Simulation summary

hexagonal WO3 in P6/mmm, -1% biaxial strain in the (11-20) plane by DFT (LDA) → volume per atom 14.5 Å^3/atom; vs observed: unstrained WO3 (P6/mmm): volume 14.99 Å³/atom (diffraction)
Ta5W2 in I4/mmm by PET-OMat-S (machine-learned potential) → formation energy from the elements -0.04 eV atom⁻¹
orthorhombic B1 F5 Pb1 in Pmn21, #31, lattice parameters set to BaBF5 values by HSE12 → calculated lowest direct bandgap 7.563 eV, median optical excitation energy 11.80 eV
trigonal S2 Se1 Te1 Zn4 in P3m1, #156 by DFT-PBEsol → stiffness matrix element C13 39.21 GPa, stiffness matrix element C33 127.8 GPa, stiffness matrix element C44 23.28 GPa, Poisson's ratio (Voigt–Reuss–Hill average) 0.311, polycrystalline longitudinal sound velocity 4.570 km s⁻¹, transverse elastic wave velocity in the polycrystal 2.393 km s⁻¹
rhombohedral Al3 In4 N7 in R3m, #160 by DFT-r2SCAN → calculated electronic band gap 1.76 eV
tetragonal Bi2 Fe1 O6 Sc1 in P4/mmm, #123, lattice parameters set to Bi2FeAlO6 values by SCAN → DOS within ~0.2 eV of EF 0.075 states/eV per atom, DOS spin polarization near EF -75.38 %, maximum spin magnetic moment on a single atom 0.918 Bohr magnetons
orthorhombic Ag2 Ca3 N2 Rh2 Sr1 in Fmmm, #69 by OFR2 → DOS within ~0.2 eV of EF 0.400 states/eV per atom
rhombohedral Pt1 S7 Sn3 Te1 in R3m, #160, under uniaxial strain of +1% in the [0001] direction by DFT-r2SCAN → calculated electronic band gap 0.63 eV